IrAgCu2Al4 (space group P3m1) (-0.8% strain applied along the [0001] axis) was studied in rev-vdW-DF2, where its density of states within about 0.2 eV of the Fermi level equals 0.235 states/eV per atom.
Within DFT (r2SCAN), silver indium telluride (AgInTe2) (space group P-4m2) is found to have a volume of 34 Å³/atom. As measured, AgInTe2 (I-42d) has a volume of 33.02 Å³/atom (diffraction).
Ta6Sn2As (space group P-62m) was studied in PET-MAD-S 1.6 (machine-learned potential), where its shear modulus (Hill average) equals 63.20 GPa, its Young's modulus (Hill average) equals 167.3 GPa, its elastic constant C11 equals 245.5 GPa, its elastic constant C12 equals 116.5 GPa, its elastic constant C13 equals 127.9 GPa and its elastic constant C33 equals 196.8 GPa.
Within DFT (r2SCAN), Hf4Ti2SiGe3 (space group Amm2) (+1.2% strain applied along the [100] axis) is found to have a density of states within about 0.2 eV of the Fermi level of 0.747 states/eV per atom, an energy relative to the unstrained cell of 1.538 meV/atom and a uniaxial stress, positive in tension of 2.182 GPa.